## Li₂Si₃O₇ (Pbcm)
PBEsol results
mean electron effective mass: 0.55 electron masses

## RuCuAl (Imma)
PBEsol results
density of states within about 0.2 eV of the Fermi level: 0.835 states/eV per atom
spin polarisation near the Fermi level: -15.50 %
largest spin moment on one atom: 0.432 μB

## Ba4Pd4Li3AgZn4 (R3m)
r2SCAN results
density of states within about 0.4 eV of the Fermi level: 0.496 states/eV per atom
shear modulus (Hill average): 15.11 GPa
Young's modulus (Hill average): 40.39 GPa
elastic constant C11: 77.73 GPa
elastic constant C12: 41.05 GPa
elastic constant C13: 22.61 GPa

## FeNi₁₂Ag₃ (P4/mmm)
HSE06 results
remark: doubtful: it includes the strain energy of another functional's geometry
formation energy: 0.14 eV per atom

## La₄PtSeS₂ (Cmmm)
HSE06 results
calculated band gap: 0.00 eV

## CsInI₃ (R3̄)
r2SCAN results
calculated band gap: 0.00 eV

## Ta₈Nb₂Pd (C2/m), +0.8% uniaxial strain along [010]
r2SCAN results
volume: 17.8 Å³ per atom

## CdCN2 (R-3m)
LDA results
remark: doubtful: it includes the strain energy of another functional's geometry
formation energy: -0.03 eV per atom

## SnCl3Br (Pmn21)
r2SCAN+D3(BJ) results
hole mass (harmonic mean over directions): 2.002 m_e

## Ca₂LaSbO₆ (P2₁/c)
PBEsol results
volume: 13.9 Å³ per atom

## FeMnPtPd2Ni3 (Pm)
HSE06 results
remark: doubtful: the cell isn't fully relaxed
volume: 13.9 Å³ per atom

## NbCo₆Ti₅ (Cmmm)
PBEsol+DMFT results
largest lasting moment of a d shell in the paramagnet: 0.581 μB
largest instantaneous moment of a d shell: 1.769 μB
mass enhancement of the quasiparticles: 1.784

## Mg₃Ga₂O₆ (R3m)
LMBJ results
calculated band gap: 4.88 eV

## Cs₂NaZnF₆ (Fm3̄m)
HSE03+SOC results
remark: doubtful: the average over energy may be far from the value at the Fermi level itself, and can even change the other way
density of states within about 0.2 eV of the Fermi level: 0.873 states/eV per atom

## Mg₃Y₄Sn (R3̄m)
r2SCAN results
density of states within about 0.2 eV of the Fermi level: 0.679 states/eV per atom

## orthorhombic CaZrO₃
MS0 results
volume: 13.0 Å³ per atom
measured: volume = 12.87 Å³/atom (diffraction)

## HfV₅ (P2/m), on the lattice of TiV5
PBEsol results
mean distance to the nearest neighbour: 2.475 Å
mean distance from the Hf site to its 14 nearest neighbours: 2.819 Å

## Nb₂GeSe₂ (R3̄m), -1.2% uniaxial strain along [1-100]
rev-vdW-DF2 results
density of states within about 0.2 eV of the Fermi level: 0.586 states/eV per atom
energy relative to the unstrained cell: 0.883 meV/atom
uniaxial stress, positive in tension: -1.098 GPa

## InGa₂AlAs₄ (Pm), +1.5% uniaxial strain along [100]
PBE0@PBE results
calculated smallest direct gap: 1.486 eV

## MnRh₇ (Fm3̄m)
PBEsol results
lattice constant a: 7.533 Å
density: 12.04 g/cm³
mean distance to the nearest neighbour: 2.663 Å

## CrAs₂Se₆ (R3)
LDA results
net magnetic moment: 0.22 μB per atom

## MgLi₂SiS₄ (Aem2)
HSE06 results
calculated band gap: 0.83 eV

## tetragonal CHN (I4mm), at 4 GPa
MACE-MPA-0+D3(BJ) (machine-learned potential) results
volume: 9.1 Å³ per atom

## Ba₂Ca₂As₂O (I4/mmm)
MACE-MPA-0 (machine-learned potential) results
shear modulus (Hill average): 28.42 GPa
Young's modulus (Hill average): 68.72 GPa
elastic constant C11: 83.95 GPa
elastic constant C12: 31.04 GPa
elastic constant C13: 15.67 GPa
elastic constant C33: 67.18 GPa

## PdHBr₆ (C2/m)
r2SCAN+D3(BJ) results
mean distance from the Br site to its first shell of neighbours: 2.211 Å

## WCo₂Pt (I4̄m2), no spin
OFR2 results
density of states within about 0.4 eV of the Fermi level: 1.214 states/eV per atom

## COTe (R3m), +2% uniaxial strain along [11-20], other dimensions held
TASK results
remark: doubtful
mean electron effective mass: 1.77 electron masses

## TaAs (I4₁md), +2% uniaxial strain along [100], other dimensions held
PET-OMat-S (machine-learned potential) results
energy relative to the unstrained cell: 5.956 meV/atom
uniaxial stress, positive in tension: 5.278 GPa

## VCd₃ (Pm3̄m), -1.5% uniaxial strain along [110], other dimensions held
PBEsol results
remark: not the ground state; doubtful: the cells may be in different spin or electronic states, so their differences needn't come from the stated change
net magnetic moment: 0.00 μB per atom

## Zr3Ru2Pt (P4/mmm)
r2SCAN results
density: 10.44 g/cm³
mean distance to the nearest neighbour: 2.836 Å
lattice constant a: 3.249 Å
lattice constant c: 10.11 Å
mean distance from the Zr site to its 14 nearest neighbours: 3.038 Å

## LaIn₃ (Pm3̄m)
r2SCAN results
remark: without LO-TO splitting
highest zone-center phonon frequency: 142 cm⁻¹

## LiO4Cl (P42/nmc)
LDA results
mean electron effective mass: 0.69 electron masses